DFT results

Q: What does HSE06+D3(BJ) give for a sheet of Bi2PoSe2 (R3m) (2 layers)?
A: The calculated minimum vertical band gap is 0.562 eV and the orientationally averaged effective hole mass (harmonic average) is 0.631 m_0.

Task: estimate the DFT-PBEsol result for the (110) surface of Bi3InTe6 (Cmc21) (9.6 Å film).
Answer: calculated minimum vertical band gap 0.588 eV

Q: What does DFT-r2SCAN give for the (10-10) surface of SnHgS2 (P-3m1) (12.6 Å film)?
A: The calculated minimum vertical band gap is 0.779 eV.

Task: estimate the DFT-r2SCAN result for the ordered Sn$_{0.8}$Ge$_{0.2}$Te (100) surface (No. 79) (film thickness 9.8 Å).
Answer: calculated minimum vertical band gap 0.966 eV

Q: What does HSE06+D3 give for a two-dimensional (2D) nanosheet of HfSn$_{3}$S$_{4}$Se$_{4}$ (No. 8) (2 monolayers)?
A: The calculated minimum vertical band gap is 1.310 eV.

Task: estimate the DFT-HSE06 result for the NaO$_{4}$I (001) surface (No. 15) (film thickness 5.9 Å).
Answer: calculated minimum vertical band gap 4.364 eV

Q: What does r2SCAN+D4+SOC give for a two-dimensional (2D) nanosheet of In$_{6}$Ga$_{2}$TeSe$_{7}$ (No. 8) (layer count 1)?
A: The calculated minimum vertical band gap is 1.954 eV.

Q: What does DFT-HSE06 give for the BaPbCl$_{4}$ (101) surface (No. 123) (film thickness 4.1 Å)?
A: The calculated minimum vertical band gap is 4.492 eV.

Task: estimate the HSE06+D3(BJ) result for a sheet of VOF3 (P21/c) (2 layers).
Answer: calculated minimum vertical band gap 5.473 eV

Q: What does DFT-HSE06 give for Na2Li2HfO4 (C2/m)?
A: The calculated minimum vertical band gap is 4.918 eV.

Task: estimate the r2SCAN+rVV10 result for a two-dimensional (2D) nanosheet of ordered MoSe$_{0.5}$Te$_{1.5}$ (No. 12) (layer count 1).
Answer: calculated minimum vertical band gap 1.241 eV

Q: What does vdW-DF3-opt1 give for the ordered Si$_{0.5}$Sn$_{0.5}$ (100) surface (No. 5) (H-passivated thin film, t = 13.2 Å)?
A: The calculated minimum vertical band gap is 1.092 eV.

Task: estimate the DFT-HSE06 result for the (100) surface of Mg2Cd2ZnS5 (Imm2) (8.0 Å film).
Answer: calculated minimum vertical band gap 3.266 eV

Q: What does WC give for the BeCu$_{2}$I$_{4}$ (101) surface (No. 121) (film thickness 15.8 Å)?
A: The calculated minimum vertical band gap is 2.336 eV.

Task: estimate the SG4 result for the (010) face of CdSnO$_{3}$ (cadmium metastannate) (No. 11) (film thickness 9.8 Å).
Answer: calculated minimum vertical band gap 0.970 eV
Experimentally, bulk CdSnO3 (Pnma) has a band gap of 3.0 eV (powder).

Q: What does rVV10 give for Bi$_{2}$STeI$_{2}$ (No. 6)?
A: The calculated minimum vertical band gap is 1.324 eV.